Computed values

AlBAs2 (P-4m2, #115), +0.5% [100] uniaxial strain
functional: PBE+D3(BJ)
energy relative to the unstrained cell: 0.228 meV/atom
uniaxial stress, positive in tension: 0.818 GPa

gamma-molybdenum monocarbide (P-6m2, #187), at a pressure of 10 GPa
functional: PBEsol
remark: without LO-TO splitting
highest zone-center phonon frequency: 633 cm-1

TiTaCu2 (P-6m2, #187)
functional: PBEsol
volume: 14.5 Å³/atom

TaMo (P4/nmm, #129), 2/2 SL
functional: PBEsol
resistivity from phonons at 300 K (in the basal plane): 4.922 μΩ cm
resistivity from phonons at 300 K (along c): 5.672 μΩ cm
electron-phonon coupling constant λ: 0.281
electrons' mean free path at 300 K: 14.77 nm

zinc-blende ZnS, +4.5% shear deformation between [001] and [110]
functional: PBE
theoretical smallest direct gap: 2.094 eV
expt.: unstrained ZnS (zinc blende, F-43m): band gap 3.68 eV (direct, bulk)

L12 Ni3Ge (Pm-3m, #221), +1.6% [111] uniaxial strain
functional: PBEsol
remark: doubtful
resistivity from phonons at 300 K (in the basal plane): 37.34 μΩ cm
resistivity from phonons at 300 K (along c): 39.53 μΩ cm
electron-phonon coupling constant λ: 0.104
electrons' mean free path at 300 K: 12.02 nm

zinc-blende beryllium sulfide (F-43m, #216), at a pressure of 6 GPa
functional: r2SCAN
theoretical smallest direct gap: 6.249 eV

ZnSiN2 (zinc silicon nitride) (R-3m, #166), -1.6% equibiaxial strain in (0001)
functional: PBEsol
strain normal to the (0001) plane: 0.638 %

rutile GeO2 (P42/mnm)
functional: PET-OMAD-S (machine-learned potential)
shear modulus (Hill average): 128.0 GPa
Young's modulus (Hill average): 323.4 GPa
elastic constant C11: 281.3 GPa
elastic constant C12: 181.2 GPa
elastic constant C13: 164.6 GPa
elastic constant C33: 528.9 GPa
expt.: shear modulus 150.8 GPa (rutile structure, 298 K, isotropic average), Young's modulus 378 GPa (tetragonal), C11 337.2 GPa (rutile structure, 298 K), C12 188.2 GPa (single crystal, ultrasonics), C13 187.4 GPa (single crystal, ultrasonics), C33 599.4 GPa (single crystal, ultrasonics)

zinc-blende BP (F-43m)
functional: r2SCAN+SOC
hole mass (harmonic mean over directions): 0.267 m_e

6H-silicon carbide, +1.5% [0001] uniaxial strain
functional: GFN1-xTB (tight binding)
mean electron effective mass: 0.62 m_e
expt.: unstrained SiC (6H, P63mc): electron mass 0.61 m_e

LT-TiPtGe, at a pressure of 6 GPa
functional: PBEsol
volume: 16.7 Å³/atom

hcp magnesium (P6_3/mmc, #194), +1.5% equibiaxial strain in (0001)
functional: PBE
remark: doubtful
energy relative to the unstrained cell: 2.370 meV/atom

YPb3S4 (Pm-3m, #221)
functional: PBEsol
shear modulus (Hill average): 21.60 GPa
Young's modulus (Hill average): 58.39 GPa
highest zone-centre vibration of the computed cell: 170.9 cm⁻¹
energy of mixing from YS and PbS in the Fm-3m structure: 106.0 meV/atom
Poisson's ratio (Hill average): 0.351
longitudinal speed of sound in a polycrystal: 3.648 km/s

Cu (copper), -1.6% equibiaxial strain in (001)
functional: r2SCAN
density of states within about 0.2 eV of the Fermi level: 0.284 states/eV per atom
mean Fermi velocity: 11.42 10⁵ m/s
Drude plasma energy (mean over directions): 9.301 eV
Drude plasma energy (in the basal plane): 9.287 eV
Drude plasma energy (along c): 9.328 eV
resistivity times mean free path, ρλ (mean over directions): 6.517 10⁻¹⁶ Ω m²
expt.: unstrained Cu (Fm-3m): plasma energy 9.04 eV (unscreened Drude value), plasma energy 9 eV (approximate, Drude plasma energy), plasma energy 8.76 eV (Drude fit to optical data)

MgGeN2 (P3m1)
functional: AM05
volume: 12.3 Å³/atom